{"compound": "Ga3AsSb2", "space_group": "I-4m2", "system": "+3% biaxial strain in the (001) plane", "method": "LAK", "remark": "doubtful", "energy relative to the unstrained cell [meV/atom]": 15.64}
{"compound": "PtCdSeTe", "space_group": "P4/mmm", "method": "r²SCAN", "density of states within about 0.2 eV of the Fermi level [states/eV per atom]": 0.321, "mean Fermi velocity [10⁵ m/s]": 9.929}
{"compound": "hexagonal AlGa2N3", "space_group": "P-6m2", "method": "DFT-LDA", "calculated band gap [eV]": 1.55, "observed": "AlGa2N3 (alloy, P63mc): band gap = 4.09 eV (film, photoluminescence peak)"}
{"compound": "trigonal AlInGa2O6", "space_group": "P-3m1", "system": "-1.5% biaxial strain parallel to (10-10)", "method": "GGA-PBEsol", "remark": "doubtful", "hole mass (harmonic mean over directions) [m_e]": 1.784}
{"compound": "rhombohedral Ba3Sn3SiGe2", "space_group": "R32", "method": "SevenNet-0 (machine-learned potential)", "remark": "without LO-TO splitting", "highest zone-center phonon frequency [cm⁻¹]": 217}
{"compound": "rhombohedral MgCoO2", "space_group": "R-3m", "method": "PET-OMat-S (machine-learned potential)", "elastic constant C44 [GPa]": 95.46, "Poisson's ratio (Hill average)": 0.214, "longitudinal speed of sound in a polycrystal [km/s]": 7.544, "transverse speed of sound in a polycrystal [km/s]": 4.551, "elastic Debye temperature [K]": 702.9}
{"compound": "triclinic Cs4NiGe2O7", "space_group": "P-1", "method": "PBE+U", "formation energy [eV per atom]": -1.91}
{"compound": "tetragonal LiAgF2", "space_group": "I-42d", "method": "GGA-PBE", "remark": "doubtful: it includes the strain energy of another functional's geometry", "energy relative to the Cm structure [meV/atom]": -4.15}